crystal, space group, functional, result, measured
hexagonal KCuTe, P6_3/mmc, HSEsol, calculated minimum direct energy gap 1.63 eV; ρ 4.54 g/cm³; formation energy with respect to competing phases -39 meV atom⁻¹, -
monoclinic Lu(OH)2Cl, P2_1/m, HSE06 hybrid DFT, calculated minimum direct energy gap 6.39 eV, -
CaBe2As2, P-3m1, HSE06 hybrid DFT, calculated minimum direct energy gap 2.15 eV, -
cubic ZnIn2S4, Fd-3m, HSE06+D3, calculated minimum direct energy gap 2.74 eV; ρ 4.83 g/cm³; formation energy with respect to competing phases -17 meV atom⁻¹, "density = 4.74 g/cm³ (spinel, prepared at 40 kbar and 670 K, quenched); ZnIn2S4 (P63mc): band gap = 2.46 eV (powder, diffuse reflectance)"
thortveitite-type lutetium pyrosilicate, -, HSE06 hybrid DFT, calculated minimum direct energy gap 6.49 eV, "optical gap = 7.15 eV (10 K, exciton peak in synchrotron VUV luminescence excitation)"
triclinic CuW3TeI5, P-1, HSE06 hybrid DFT, calculated minimum direct energy gap 2.13 eV, -
monoclinic NaYSn2Se4, C2/m, HSEsol, calculated minimum direct energy gap 1.44 eV; ρ 5.14 g/cm³, -
tetragonal CsSrBi, P4/nmm, HSE06 hybrid DFT, calculated minimum direct energy gap 1.46 eV, -